First-principles data

Rb₂Cs₂OBr₂ (I4/mmm); r²SCAN+D3(BJ)-ATM; volume 38 Å³ per atom
Ta (Im3̄m); AM05+SOC; volume 18 Å³ per atom [experiment: volume 18.06 Å³/atom (diffraction)]
BiSc₂S₄ (C2/m); PET-OMat-S (machine-learned potential); volume 24 Å³ per atom
PtIrTi₄ (P4/mmm); HSE06; volume 15 Å³ per atom
Zn₂RuLa₃ (P4/mmm), -0.8% (001) biaxial strain; MACE-MPA-0 (machine-learned potential); volume 25 Å³ per atom
Ag₂MgGeS₄ (I4̄); PBEsol; volume 22 Å³ per atom
TaTe₄ (P4/mcc); r2SCAN; volume 30 Å³ per atom [experiment: TaTe4 (P4cc): volume 28.89 Å³/atom (diffraction)]
Bi2Sb2SeSTe4 (P2/m); SCAN+rVV10; volume 31 Å³ per atom
NaRbS (P4/nmm); MACE-MPA-0 (machine-learned potential); volume 28 Å³ per atom [experiment: volume 27.78 Å³/atom (diffraction)]
PtSnTiS₆ (P3m1); r²SCAN+D3(BJ); volume 20 Å³ per atom
Al2BAs3 (Imm2); PBEsol+D3; volume 19 Å³ per atom
half-Heusler RhHfAs; SOGGA11; volume 19 Å³ per atom
Al₂CuNiRu (I4mm); PBEsol; volume 12 Å³ per atom
Zn₃HgCd₂S₆ (P3m1), +1% (101̄0) biaxial strain; PET-MAD-S 1.6+D3(BJ) (machine-learned potential); volume 22 Å³ per atom
Pt₅MgAs (P4/mmm); vdW-DF-C09; volume 16 Å³ per atom
Zr4CuGa (I422); PET-OMAD-S (machine-learned potential); volume 19 Å³ per atom